Computed values

crystal & space group & method & result & observed \\
\hline
AgGaTe2 & I-42d & hybrid DFT (HSE06) & computed smallest direct gap 1.23 eV & band gap 1.36 eV \\
BiAlO3 & R-3, #148 & hybrid DFT (HSE06) & computed smallest direct gap 4.78 eV; computed E_gap with SO coupling 4.25 eV; ρ_calc 5.69 g/cm³; decomposition energy ΔEd (compound minus competing phases) 37 meV per atom & BiAlO3 (perovskite, R3c): density 8.201 g/cm³ (from unit-cell volume) \\
CuAl2O3(OH) & P21/c & hybrid DFT (HSE06) & computed smallest direct gap 4.16 eV & - \\
calcium metagermanate garnet & - & hybrid DFT (HSE06) & computed smallest direct gap 4.69 eV; computed E_gap with SO coupling 4.62 eV; ρ_calc 4.39 g/cm³; decomposition energy ΔEd (compound minus competing phases) 12 meV per atom & density 4.44 g/cm³ (garnet) \\